Simulation summary

crystal; space group; system; theory; remark; result; expt.
Ba2Sb3AsBi2; P1; -; DFT (PBEsol); -; "highest zone-center phonon frequency of the computed cell 180.9 cm-1; alloy formation enthalpy from the C2/m parent compounds BaAs2Bi and BaSb2Bi 5.059 meV/atom"; -
Ge1 N2 Zn1; R3m; -; HSE06+D3(BJ); -; calculated minimum direct band gap 0.568 eV; Ge1 N2 Zn1 (Pna21): band gap = 3.2 eV (powder, diffuse reflectance at room temperature)
CaBiN; Pmmn; -; hybrid DFT (HSE06); -; bulk elastic modulus 53 GPa; -
Ru5Ni; P-6m2; at 20 GPa; HSEsol; -; calculated E_gap 0.00 eV; -
YZrInGa intermetallic; P4mm; -; OFR2; doubtful; Fermi-surface average of vF 3.018 10⁵ m/s; -
rhombohedral MoS2; -; uniaxially strained by +2% along [1-100]; r2SCAN+D3(BJ); -; min. optical phonon freq. at Γ (imag. as negative) 285.0 cm-1; -
Bi1 Ca1 O6 Sb1 Sr1; R3; -; r2SCAN+D4; -; "hole effective mass (harmonic mean over directions) 1.372 m0; highest zone-center phonon frequency of the computed cell 684.7 cm-1"; -
Mg2ZnO3; Immm; +1.6% uniaxial strain along [001], other dimensions held; hybrid DFT (HSE06); -; calculated E_gap 4.59 eV; -
Ba1 Br1 I1; P4/nmm; -; PET-OMat-S (machine-learned potential); -; volume per atom 40.1 A^3/atom; -
RhBiS (rhodium bismuth sulfide); P213; -; DFT (r2SCAN); -; bulk elastic modulus 119 GPa; -
LaZnSi (lanthanum zinc silicide); P-6m2; -; DFT (r2SCAN); -; "ab-plane electron-phonon resistivity at 300 K 55.92 uOhm cm; phonon-limited electrical resistivity ρc at 300 K 124.2 uOhm cm; EPC constant λ 0.689; electron MFP at 300 K 3.140 nm"; -
CuNb2Sb3 (copper niobium antimonide); P-4m2; uniaxially strained by +0.75% along [001]; PBEsol+DMFT; -; "maximum dynamically screened moment of a d shell in the paramagnetic state 0.194 μ_B; largest instantaneous d-shell moment m_inst 1.769 μ_B; m*/m_band 1.139"; -
K3HfZr2Te6 (potassium hafnium zirconium telluride); Cm; -; mTASK; -; density of electronic states g(E) within roughly 0.4 eV on either side of the Fermi level 0.473 states/eV per atom; -
ordered Mg0.25Zn0.75Te; R3m; -; PBE0-1/3; -; calculated E_gap 3.39 eV; Mg0.25Zn0.75Te (alloy, F-43m): band gap = 2.4 eV (UV-vis-NIR transmittance)
Bi2 Br1 I1 Se2; Pm; uniaxially strained by +1.6% along [001]; HSE06+D3; without LO-TO splitting; highest Γ-point phonon frequency 182 cm-1; -
BaAg2Br8 (barium silver bromide); I422; -; optB88-vdW; -; volume per atom 32.9 A^3/atom; -
Mg3Zn2O5; R-3m; -; DFT (r2SCAN); without LO-TO splitting; highest Γ-point phonon frequency 670 cm-1; -
Ge2SSe2Te; P3m1; -; rVV10; -; volume per atom 24.3 A^3/atom; -
Sc2GaN3 (scandium gallium nitride); C2/m; -; r2SCAN+D3(BJ)-ATM; -; volume per atom 10.7 A^3/atom; -
Hf2VAu intermetallic; P4/mmm; -; DFT (PBEsol); -; min. optical phonon freq. at Γ (imag. as negative) 97.31 cm-1; -
BaAlSiN3; P21; -; vdW-DF-cx; -; calculated minimum direct band gap 3.172 eV; -
InGa2Al2As5 (indium gallium aluminum arsenide); I-4m2; uniaxially strained by +3% along [110]; hybrid DFT (HSE06); without LO-TO splitting; highest Γ-point phonon frequency 378 cm-1; -
Ta2PtPd intermetallic; Amm2; -; DFT (r2SCAN); -; "density ρ 16.75 g cm⁻³; average nearest-neighbour interatomic distance 2.764 angstrom; unit cell dimension a 4.486 angstrom; cell length b 2.790 angstrom; c 10.51 angstrom; mean bond length between the Ta site and its 7 nearest neighbours 2.778 angstrom"; -
Hf2 N2 Se1; Immm; -; TPSS; doubtful; me* 0.42 m0; -